First-principles data

| formula | space group | lab value | theory | remark | V/N [Å³/atom] |
|---|---|---|---|---|---|
| trigonal Cu2TiAs2 | #164 | - | r²SCAN | - | 16.0 |
| tetragonal strontium orthosilicate | #139 | - | HISS | - | 11.8 |
| PbSe2 | I4/mcm | - | LDA | - | 25.5 |
| rhombohedral SrAgZnGa | #160 | - | r²SCAN | - | 23.7 |
| rhombohedral W4Ti3 | #160 | - | PBEsol | - | 15.7 |
| orthorhombic Cu2HgSiSe2Te2 | #42 | - | PBEsol | - | 24.6 |
| ScMnFe2Co2 | Imm2 | - | GAM | - | 14.0 |
| monoclinic BaP4 | #14 | - | PBEsol | - | 27.0 |
| orthorhombic barium hafnium sulfide | #65 | - | PBEsol | - | 24.1 |
| rock-salt calcium oxide | - | volume = 13.94 Å³/atom (298 K, diffraction) | r²SCAN | - | 13.8 |
| tetragonal HfRuVSi2 | #119 | - | LDA | doubtful | 14.7 |
| HfNbC2 | Pmmn | - | PET-OMAD-S (machine-learned potential) | - | 11.6 |
| trigonal nickel disulfide | #164 | NiS2 (Pa-3): volume = 15.24 Å³/atom (135 K, diffraction) | r²SCAN+rVV10 | - | 15.7 |
| K2AuCuSe2 | C2/m | - | LDA | - | 28.6 |
| tetragonal AuGaSe2 | #115 | - | PBEsol+D3(BJ) | - | 23.8 |
| tetragonal ScCoSi | #129 | - | HSE06 | - | 15.0 |